First-principles data

## FeB-type HfSi (Pnma), (001)-oriented surface, film thickness 7.8 Å
GGA-PBEsol results
WF: 4.09 eV

## Al2InGaTe3Se (Immm), (010) surface, 14.6 Å film
DFT-LDA results
WF: 4.47 eV

## tetragonal TlCuZrN2 (P-4m2), neutral vacant Cu site, 40-atom supercell
GGA-PBEsol results
remark: doubtful
total spin moment ms of the cell: 0.408 Bohr magnetons
largest local spin magnetic moment μ_spin: 0.019 Bohr magnetons

## rock-salt ScN (Fm-3m)
r²SCAN results
calculated energy band gap: 0.35 eV
experiment: band gap 0.9 eV

## InTe (P63/mmc)
DFT-LDA results
remark: doubtful: the gap is so narrow that the bands may be inverted
hole effective mass (harmonic mean over directions): 0.072 m_e
experiment: InTe (tetragonal, I4/mcm): hole mass 0.26 m_e

## monoclinic ordered Al0.5In0.5N (Cm)
r²SCAN results
calculated energy band gap: 1.94 eV
experiment: Al0.5In0.5N (alloy, wurtzite, P63mc): optical gap 2.56 eV (film, sputtered on sapphire, degenerate n-type 10^20-10^21 cm-3, Burstein-Moss shifted)

## HfNbCrN3 (P3m1)
GGA-PBE results
bulk modulus B: 228 GPa

## trigonal AuCuSn2 (P-3m1), (11-20)-oriented surface, film thickness 6.3 Å
PET-OMAD-S (machine-learned potential) results
surface energy σ: 0.85 J/m²

## CuPt-ordered GaP0.5As0.5, (11-20)-oriented surface, film thickness 6.0 Å
DFT-LDA results
WF: 4.96 eV

## PdNb2S6 (C2/m)
PBE+D3(BJ) results
average spacing between adjacent layers: 5.678 angstrom

## rhombohedral YAlO3 (R-3c), (11-20)-oriented surface, film thickness 10.6 Å
GGA-PBE results
mean nearest-neighbor separation: 1.950 angstrom
slab thickness between the outermost nuclei: 9.861 angstrom
closest atom–atom distance: 1.829 angstrom

## Au (Im-3m), (110) surface, 6.9 Å film
GGA-PBEsol results
surface energy σ: 1.06 J/m²
experiment: Au (fcc, Fm-3m): mean surface energy 1.4 J/m² (solid surface tension)

## monoclinic ordered SnS0.5Se1.5 (Pm)
PBE+D3(BJ) results
remark: doubtful
hole effective mass (harmonic mean over directions): 0.611 m_e

## rhombohedral Tl3SbS3 (R3m), Te atom occupying a S lattice site, 1/12 substitution
r2SCAN+rVV10 results
calculated largest Eg near the Fermi energy: 1.518 eV
calculated electronic gap between occupied and empty levels: 1.518 eV
experiment: undoped Tl3SbS3 (R3m): band gap 1.78 eV (optical spectroscopy)

## orthorhombic Ir2Pd3 (Immm), (001)-oriented surface, film thickness 13.6 Å
GGA-PBEsol results
density of states within about 0.2 eV of the Fermi energy: 1.500 states/eV per atom

## rutile-type SiO2, (100)-oriented surface, film thickness 10.5 Å
revPBE results
IP: 8.28 eV
experiment: SiO2 (amorphous): ionisation energy 9.4 eV